Simulation summary

Formula	Symmetry	Case	Theory	Remark	Highest zone-center phonon frequency [cm-1]	experiment
CuCd2GaS4	I-42m	-	DFT (r2SCAN)	without LO-TO splitting	329	-
B2NP	P-6m2	-	DFT (LDA)	without LO-TO splitting	1371	-
zinc selenide	-	-	CHGNet 0.3.0 (machine-learned potential)	without LO-TO splitting	160	highest zone-centre phonon = 205 cm⁻¹ (zinc blende, powder, 300 K, Raman scattering)
AgBiF4	R-3m	-	PET-MAD-S 1.6+D3(BJ) (machine-learned potential)	without LO-TO splitting	424	-
Li2NiIn	F-43m	on the lattice of Li2PdIn	DFT-PBEsol	without LO-TO splitting	373	-
gallium(II) sulfide	P-6m2	-	PBE+D3(BJ)	without LO-TO splitting	360	GaS (hexagonal layered, P63/mmc): highest zone-centre phonon = 360 cm⁻¹ (300 K, Raman spectroscopy)
NaLiTe2	P63/mmc	-	PET-OMat-S (machine-learned potential)	without LO-TO splitting	183	-
ZrTi3Se8	P-4m2	-	GFN1-xTB (tight binding)	without LO-TO splitting	332	-